DFT results

compound, symmetry, system, method, remark, result, expt.
O4 Ru1 Ti1, P-42_1m, "under biaxial strain of +1% in the (100) plane, other dimensions fixed", DFT (r2SCAN), -, avg. NN distance rNN 1.941 Å; minimum first-shell distance around Ru 1.946 Å; longest Ru–X distance (X = first-shell neighbor) 2.035 Å, -
InGa3Al2N6, P3m1, +0.75% biaxial strain in the (0001) plane, DFT (PBE), -, (0001) out-of-plane strain -0.370 %, -
bismuth scandate, R3c, -, DFT (PBEsol), -, average volume per atom 13.5 Å³/atom, BiScO3 (C2): volume = 13.73 Å³/atom (diffraction)
Hf1 N4 Ti1 Zr2, Pmm2, under uniaxial strain of -1.5% in the [100] direction, PW91, -, density of states within about 0.2 eV of the Fermi energy 0.373 states/eV per atom, -
tetragonal BaTiO3, P4mm, -1.5% biaxial strain in the (100) plane, DFT (PBEsol), -, calculated band gap 1.84 eV, "unstrained BaTiO3 (tetragonal, P4mm): band gap = 3.2 eV (approximate)"
Ir1 Ni1 O6 Sr2, I4/m, -, optB88-vdW, -, DOS at EF 0.235 states/eV per atom; degree of spin polarisation around EF 33.55 %; maximum site-projected spin moment 1.639 μ_B, -
NaRb3H4, Pmmm, -0.5% uniaxial strain along [010], DFT (PBE), -, effective mass of electrons 0.49 m₀, -
As2 Ga3 Sb1, P3m1, -, DFT (r2SCAN), -, enthalpy of formation -0.35 eV atom⁻¹, -
cubic perovskite lead metastannate, -, external pressure of 4 GPa, DFT (PBEsol), doubtful, calculated band gap 1.79 eV, "PbSnO3 (Fd-3m) at ambient pressure: band gap = 2.8 eV (powder, UV-vis diffuse reflectance)"
Al1 N4 Sc1 Y2, P2/m, -, PET-OMAD-S (machine-learned potential), -, lowest ω_opt(Γ) (< 0 if imaginary) -42.16 cm^-1, -
strontium hafnate, Cmcm, -, HSE06@PBE, -, calculated Eg (direct) 5.744 eV, "SrHfO3 (Pnma): band gap = 6.1 eV (film, spectroscopic ellipsometry)"
Mo1 Si6 W2, C222, under uniaxial strain of -1.5% in the [001] direction, r2SCAN+rVV10, -, average volume per atom 13.2 Å³/atom, -
ScSi2NbO8, I-4m2, -, DFT (PBEsol), -, harmonic mean of the directional hole effective masses 2.482 m₀, -
SiO2, P6222, -1.5% biaxial strain in the (11-20) plane, non-SCC DFTB (tight binding), -, strain-induced change in total energy 3.936 meV/atom; mean in-plane stress (negative in compression) -3.221 GPa, -
Ge6 Pb1 Sn1, P3m1, under biaxial strain of +2.25% in the (0001) plane, DFT (r2SCAN), doubtful, strain-induced change in total energy 10.47 meV/atom, -
Cs1 Ga1 Te2, C2/c, under biaxial strain of -3% in the (010) plane, HSE06@PBE, -, calculated band gap 2.25 eV, -
Ag3CuBr4, R-3m, -, DFT (LDA), -, enthalpy of formation -0.45 eV atom⁻¹, -
C1 In1 Sc1 Zr1, P-6m2, -, revTPSS, -, density of states within about 0.2 eV of the Fermi energy 0.599 states/eV per atom, -
Mo1 S1 Se1 Te2 V1, P3m1, external pressure of 1.5 GPa, SCAN, -, net magnetization 0.15 μB per atom, -
W2MoS5Se, -, "sheet, -1% uniaxial strain along a shortest lattice vector", HSE06@PBE, -, calculated band gap 2.35 eV, -
beta-mercury sulfide, F-43m, -, MACE-MPA-0 (machine-learned potential), -, compression modulus 48 GPa, "HgS (cinnabar): bulk modulus = 19.4 GPa (isothermal, powder XRD)"
Cu2 Ni1 S8 Ti3, R-3m, under biaxial strain of -1.6% in the (0001) plane, DFT (PBE), -, unit-cell edge length a 6.880 Å; lattice parameter c 17.74 Å; density 4.014 g/cc; avg. NN distance rNN 2.296 Å; minimum first-shell distance around Ti 2.428 Å; longest Ti–X distance (X = first-shell neighbor) 2.434 Å, -
α-sodium metavanadate, -, -, DFT (r2SCAN), -, calculated Eg (direct) 3.667 eV, "band gap = 3.1 eV (powder, 295 K, diffuse reflectance)"
Sr2TiMnO6, P4/mmm, at 4 GPa, hybrid DFT (HSE06), not the ground state, net magnetization 0.30 μB per atom, -